{"formula": "monoclinic HfO2", "sg": "P21/c", "case": "at 6 GPa", "xc": "WC", "atomic volume [Å^3/atom]": 11.0, "experiment": "HfO2 (P21/c) at ambient pressure: volume 11.53 Å³/atom (diffraction)"}
{"formula": "AsF₅ (arsenic pentafluoride)", "sg": "I4/m", "case": "under 2 GPa", "xc": "SevenNet-l3i5+D3(BJ) (machine-learned potential)", "atomic volume [Å^3/atom]": 12.3, "experiment": "AsF5 (P63/mmc) at ambient pressure: volume 15.42 Å³/atom (diffraction)"}
{"formula": "ordered CdSe₀.₂₅Te₀.₇₅", "sg": "R3m", "xc": "PET-OMat-S+D3(BJ) (machine-learned potential)", "atomic volume [Å^3/atom]": 33.1}
{"formula": "Cr2OSe", "sg": "P-4m2", "case": "spins alternating (100) planes", "xc": "LDA", "atomic volume [Å^3/atom]": 14.5}